Calculated properties

Formula  Space group  System  experiment  Theory  Remark  Result
monoclinic Ga1 Sc3 Se4 Te2  C2, #5  -  -  PBEsol  -  energy of formation -1.17 eV per atom
orthorhombic Al1 Nb6 V1  Cmmm, #65  -  -  PET-MAD-S 1.6 (machine-learned potential)  -  volume 17.3 Å³ per atom
trigonal Pt3 S1 Se2 Te3  P3m1, #156  +3% uniaxial strain along [1-100]  -  rVV10  -  energy relative to the unstrained cell 6.363 meV/atom; uniaxial stress, positive in tension 2.934 GPa
cubic Al1 Cu1 Y2  Fm3̄m, #225  -  -  HISS  -  calculated band gap 0.00 eV
InB3N4  P-43m  -  -  r2SCAN  -  calculated band gap 3.86 eV
rhombohedral Au1 Ga1 S2  R3̄m, #166  -  -  PBEsol  without LO-TO splitting  top optical phonon 441 cm⁻¹
trigonal Al2 As1 Bi3 In2  P3m1, #156  -  -  PET-OMAD-S (machine-learned potential)  without LO-TO splitting  top optical phonon 323 cm⁻¹
trigonal In3 Rh2  P3̄m1, #164  at 8 GPa  -  r2SCAN  without LO-TO splitting  top optical phonon 220 cm⁻¹
orthorhombic Al1 Pd1  Pmmn, #59  -  -  PBEsol  -  lowest optical phonon at the zone centre (negative if imaginary) 95.76 cm⁻¹
orthorhombic Br4 Cs3 Fr1  Cmmm, #65  -1.5% biaxial strain in the (010) plane  -  PBEsol  without LO-TO splitting  top optical phonon 88 cm⁻¹
BaGa4Si3  P4/mmm  -  -  vdW-DF-C09  -  volume 20.5 Å³ per atom
TiAg  Pmma  +2.4% biaxial strain in the (010) plane  -  HSE06  without LO-TO splitting  top optical phonon 196 cm⁻¹
hexagonal As1 C2 In1 Ti4  P6̄m2, #187  -  -  r2SCAN  -  density 5.938 g/cm³; mean distance to the nearest neighbour 2.310 Å; lattice constant a 3.165 Å; lattice constant c 13.06 Å; mean distance from the Ti site to its 3 nearest neighbours 2.144 Å
anti-NiAs-type NbN  -  +0.75% uniaxial strain along [1-100]  -  HSE06  without LO-TO splitting  top optical phonon 690 cm⁻¹
orthorhombic Ag3 Cs2 Na1 Rb2 S4  Fmm2, #42  -  -  PET-OMat-S (machine-learned potential)  -  volume 28.3 Å³ per atom
half-Heusler TiPdGe  -  -  -  vdW-DF-C09  -  hole mass (harmonic mean over directions) 0.813 m_e
monoclinic Bi2 F1 O4 Tl1  C2/m, #12  -  -  SevenNet-0 (machine-learned potential)  -  energy of formation -1.27 eV per atom
orthorhombic Al4 Y1 Zn1  Immm, #71  -  -  PBEsol  -  density of states within about 0.2 eV of the Fermi level 0.347 states/eV per atom; shear modulus (Hill average) 36.22 GPa; Young's modulus (Hill average) 93.77 GPa; Drude plasma energy (mean over directions) 5.363 eV; resistivity times mean free path, ρλ (mean over directions) 14.33 10⁻¹⁶ Ω m²; Poisson's ratio (Hill average) 0.294
tetragonal ordered GaP₀.₂₅As₀.₇₅  I4̄2m, #121  on the lattice of Al4PAs3  GaP0.25As0.75 (alloy, F-43m): band gap = 1.72 eV (film, photoluminescence)  HSE06  -  calculated band gap 1.65 eV
rhombohedral C2 Mo2 V1  R3̄m, #166  -  -  rev-vdW-DF2  -  volume 11.1 Å³ per atom
CsSrCO3F  P-6m2  -  -  r2SCAN  -  calculated band gap 4.89 eV
1T-SiTe₂  P3̄m1, #164  +2% uniaxial strain along [11-20], other dimensions held  -  HSE06+D3(BJ)  -  calculated band gap 0.00 eV
triclinic As1 Ga2 P1 Se6 Te2  P1, #1  -  -  PBEsol  -  energy of formation -0.16 eV per atom
trigonal ordered Nb₀.₅Ta₀.₅Al₅  P312, #149  -  -  PBEsol  -  density of states within about 0.4 eV of the Fermi level 0.562 states/eV per atom